Calculated properties

r²SCAN+rVV10 run on Sr₂IrP [Amm2, orthorhombic] finished: V/N = 25.8 Å^3/atom
r2SCAN run on SrCaAu₄Sn₂ [R-3m, rhombohedral] finished: V/N = 23.1 Å^3/atom
r2SCAN run on CaCoC₂ [Cc, monoclinic] finished: V/N = 12.5 Å^3/atom
r2SCAN run on CaMg₂Cu₂Si₂ [R-3m, rhombohedral] finished: V/N = 17.9 Å^3/atom
r²SCAN+rVV10 run on AlSe2 [C2/m] finished: V/N = 24.1 Å^3/atom
r2SCAN run on In₅Sn₃ [P4/mmm, tetragonal] finished: V/N = 26.8 Å^3/atom
r²SCAN+U run on Cu3Fe2(SeO3)6 [P21/c] finished: V/N = 13.5 Å^3/atom [measured: volume = 13.42 Å³/atom (293 K, diffraction)]
r²SCAN+rVV10 run on Tl3PaPu3S8 [R-3m] finished: V/N = 28.6 Å^3/atom
r2SCAN run on PtSn4 [P4/nbm] finished: V/N = 24.0 Å^3/atom [measured: PtSn4 (Ccce): volume = 23.39 Å³/atom (diffraction)]
r²SCAN+U run on CuFeCm₂O₆ [P2₁/c, monoclinic] finished: V/N = 11.5 Å^3/atom
r²SCAN+rVV10 run on Sb16S3 [R-3m] finished: V/N = 28.9 Å^3/atom
r2SCAN run on Ni₄Pd [Immm, orthorhombic] finished: V/N = 11.5 Å^3/atom
r²SCAN+rVV10 run on AgSbCl4 [C2/c] finished: V/N = 26.1 Å^3/atom
r2SCAN run on Ti₄WC₅ [R-3m, rhombohedral] finished: V/N = 10.2 Å^3/atom
r2SCAN run on La₂AlSn₈ [P4/mmm, tetragonal] finished: V/N = 27.4 Å^3/atom
r²SCAN+rVV10 run on Er₅Sb₃ [Pnma, orthorhombic] finished: V/N = 26.6 Å^3/atom [measured: volume = 26.66 Å³/atom (diffraction)]